First-principles data

* AgPS (space group Pnma, #62), -2.4% (001) biaxial strain: PET-OMAD-S (machine-learned potential) (remark: without LO-TO splitting) highest-frequency Γ mode without LO–TO splitting 511 cm^-1
* BaLi2AsP (space group I4mm, #107): DFT (PBEsol) (remark: without LO-TO splitting) highest-frequency Γ mode without LO–TO splitting 383 cm^-1
* B2 TiRu (space group Pm-3m): vdW-DF2 (remark: without LO-TO splitting) highest-frequency Γ mode without LO–TO splitting 199 cm^-1
* Ti2BTe (space group R-3m, #166): DFT (r2SCAN) (remark: without LO-TO splitting) highest-frequency Γ mode without LO–TO splitting 533 cm^-1
* RuHfI6 (space group P-31m, #162), +1.5% (0001) biaxial strain: DFT (LDA) (remark: without LO-TO splitting) highest-frequency Γ mode without LO–TO splitting 215 cm^-1
* CdAu2GeS3Se (space group Cm, #8): DFT (r2SCAN) (remark: without LO-TO splitting) highest-frequency Γ mode without LO–TO splitting 382 cm^-1
* HfNb3Ta2C6 (space group P3m1, #156): MACE-MPA-0 (machine-learned potential) (remark: without LO-TO splitting) highest-frequency Γ mode without LO–TO splitting 685 cm^-1
* AuCo3Ca2 (space group R-3m, #166), +1% (10-10) biaxial strain: DFT (PBEsol) (remark: without LO-TO splitting) highest-frequency Γ mode without LO–TO splitting 242 cm^-1
* SrCd (space group Pm-3m): SCAN (remark: without LO-TO splitting) highest-frequency Γ mode without LO–TO splitting 76 cm^-1
* Mg2C3 (space group Pnnm), +2.25% shear strain between [001] and [010]: DFT (r2SCAN) (remark: without LO-TO splitting) highest-frequency Γ mode without LO–TO splitting 1754 cm^-1
* β-cristobalite silicon(IV) oxide (space group I-42d, #122), uniaxial strain ε = +2% along [110]: DFT (PBEsol) (remark: without LO-TO splitting) highest-frequency Γ mode without LO–TO splitting 1119 cm^-1; vs observed: unstrained SiO2 (P42/mnm): highest zone-centre phonon 966.2 cm⁻¹ (Raman)
* HfZrTi2N2 (space group Pm): DFT (PBEsol) (remark: without LO-TO splitting) highest-frequency Γ mode without LO–TO splitting 595 cm^-1
* Mo2Ta (space group Cmcm, #63): PET-OMAD-S (machine-learned potential) (remark: without LO-TO splitting) highest-frequency Γ mode without LO–TO splitting 244 cm^-1
* LaBrI2 (space group Cmcm, #63), +3% (010) biaxial strain: rVV10 (remark: without LO-TO splitting) highest-frequency Γ mode without LO–TO splitting 147 cm^-1
* TlTeS (space group Cmcm), at 4.5 GPa: DFT (r2SCAN) (remark: without LO-TO splitting) highest-frequency Γ mode without LO–TO splitting 228 cm^-1
* MoCo (space group P4/mmm), -2% biaxial strain in the (001) plane: DFT (PBEsol) (remark: without LO-TO splitting) highest-frequency Γ mode without LO–TO splitting 249 cm^-1